Calculated properties

At the PBEsol level, Mo2Ir3B5 (Imm2, orthorhombic) shows a density of states within about 0.4 eV of the Fermi energy of 0.356 states/eV per atom. At the HISS level, EuPdGe3 (I4mm) shows a calculated energy band gap of 0.00 eV. At the PBEsol level, ordered Rb2S0.5Te0.5 (R-3m, rhombohedral) shows a calculated energy band gap of 1.80 eV. At the LDA level, Sc2IrPt (P4/mmm, tetragonal) shows a ⟨vF⟩ of 5.716 10⁵ m/s. At the optB86b-vdW level, AuAsTe (C2/m, monoclinic) (remark: doubtful: it includes the strain energy of another functional's geometry) shows a ΔHf of 0.03 eV/atom. At the LDA level, the (11-20) surface of BaGeAs (P-6m2) (18.3 Å film) shows a density of states within about 0.2 eV of the Fermi energy of 0.306 states/eV per atom. At the HSE06 level, copper(I) tetracyanoborate (P-43m, cubic) shows an a-axis length of 5.438 Å. When it is measured, a = 5.431 Å (X-ray diffraction). At the r2SCAN+D3(BJ) level, a neutral vacancy on the Sn sublattice (V_Sn) in SnPtSSe3 (P3m1, trigonal) (relative to the pure elements, supercell of 24 atoms) shows a ΔEf of 4.68 eV. According to PET-MAD-S 1.6+D3(BJ) (machine-learned potential), NaAg4Cl5 (I4/mmm, tetragonal) has a frequency of the lowest Γ-point optical mode (negative values denote imaginary frequencies) of 10.95 cm-1. At the r²SCAN level, Pb substituting for Tl in Tl3PO4 (P63) (5.56% Pb) shows a calculated widest DOS gap near the Fermi level EF of 2.775 eV and a calculated gap between the highest occupied and lowest unoccupied levels of 0.000 eV. According to vdW-DF-cx, the (100) surface of Ag2Sn (I4/mmm) (9.1 Å film) has a density of states within about 0.2 eV of the Fermi energy of 0.338 states/eV per atom. At the r2SCAN+rVV10 level, substitutional Pb on the Al site (Pb_Al) in KAg2AlF6 (R-3, rhombohedral) (1/4 substitution) shows an energy of substitution of 7.53 eV. At the HSE06 level, Ag2HgGeS2Te2 (C2, monoclinic) shows a calculated energy band gap of 0.76 eV. According to r²SCAN, the (1 1 0) surface of MoPAs (C2/m, monoclinic) (film thickness 8.9 Å) has an electron work function of 4.81 eV. According to PET-OMAD-S (machine-learned potential), La2AuSi2 (C2/m) has a volume per atom of 23.2 Å^3/atom. At the TASK level, the (110) surface of CsZnI3 (C2/m) (8.2 Å film) shows an electron affinity (EA) of 1.51 eV. At the LDA+U level, a 2D form of neptunyl difluoride (R-3m, rhombohedral) (thickness of 3 layers) (remark: doubtful) shows an electron work function of 7.74 eV. According to HSE06, a neutral vacancy on the Bi sublattice (V_Bi) in SrAuBiSe3 (P2_1/m, monoclinic) (relative to the pure elements, supercell of 24 atoms) (remark: doubtful: it includes the strain energy of another functional's geometry) has a ΔEf of 2.17 eV. At the r2SCAN+D4 level, the (11-20) surface of ordered Cd0.6Zn0.4S0.2Se0.8 (R3m, rhombohedral) (film thickness 8.3 Å) shows an ionization energy of 6.03 eV. According to PBEsol, Co8PdPtNi4 (Pm, monoclinic) has a net magnetic moment μ of 1.18 Bohr magnetons per atom. At the rev-vdW-DF2 level, Rb2NbBr4I2 (I4/mmm) (remark: doubtful: a missing or small moment may come from starting with too little spin, or none) shows a density of states within about 0.4 eV of the Fermi energy of 0.769 states/eV per atom. According to EAM (force field), the (100) surface of Ti2Al3 (I4/mmm) (7.0 Å film) has a surface energy γ of 1.23 J/m2. According to PET-OMat-S (machine-learned potential), ordered Ta1.75Nb0.25C (Pm, monoclinic) has a polycrystalline transverse sound velocity of 2.845 km/s and a θD from the mean sound velocity of 392.6 K. According to r²SCAN, Na substituting for K (site 4 of 4) in K4SnO4 (P-1) (1 in 16) has a calculated widest DOS gap near the Fermi level EF of 2.948 eV and a calculated gap between the highest occupied and lowest unoccupied levels of 2.948 eV.